[DFT-PBEsol] tetragonal Mg2Pt4Pd2B (No. 139): volume = 14.4 Å³/atom
[PET-OMat-S (machine-learned potential)] GaAlN2 (P-4m2), -0.8% biaxial strain in the (001) plane: volume = 11.1 Å³/atom
[DFT (r2SCAN)] tetragonal Cu2CdSiS4 (No. 121): volume = 19.1 Å³/atom; vs experiment: Cu2CdSiS4 (Pmn21): volume = 19.24 Å³/atom (diffraction)
[DFT (r2SCAN)] orthorhombic ordered AuIn0.5Ga0.5O2 (No. 51): volume = 13.3 Å³/atom
[PET-MAD-S 1.6 (machine-learned potential)] rhombohedral ordered Ge0.4Si0.6 (No. 160): volume = 21.1 Å³/atom
[PET-OMat-S (machine-learned potential)] ScNbMoGa (P4mm), +0.5% biaxial strain in the (110) plane: volume = 17.9 Å³/atom
[vdW-DF3-opt1] CaNi3Al2 (P6/mmm), at 8 GPa: volume = 13.8 Å³/atom
[HSE12] cubic LaYGaIn (No. 216): volume = 26.9 Å³/atom
[r2SCAN-L] CSe2 (C2221): volume = 21.1 Å³/atom
[DFT-PBEsol] monoclinic Cu2CdSiSeTe3 (No. 8), -1% uniaxial strain along [100]: volume = 25.8 Å³/atom
[DFT-PBEsol] tetragonal SiO2 (No. 82): volume = 16.2 Å³/atom; vs experiment: SiO2 (P3121): volume = 12.58 Å³/atom (diffraction)
[r2SCAN+D3(BJ)] trigonal ordered Al0.25Ga0.75P0.5As0.5 (No. 156), at 4 GPa: volume = 20.3 Å³/atom
[DFT-PBEsol] SrCaCdAsSb (Cmc21), +2% uniaxial strain along [100]: volume = 28.6 Å³/atom
[SOGGA11] monoclinic InB3P2Sb2 (No. 5): volume = 17.7 Å³/atom
[HISS+SOC] monoclinic Cd2As2O7 (No. 15): volume = 13.6 Å³/atom; vs experiment: Cd2As2O7 (C2/m): volume = 13.55 Å³/atom (293 K, diffraction)
[DFT (LDA)] 2H-WTe2, -1.6% uniaxial strain along [0001]: volume = 23.9 Å³/atom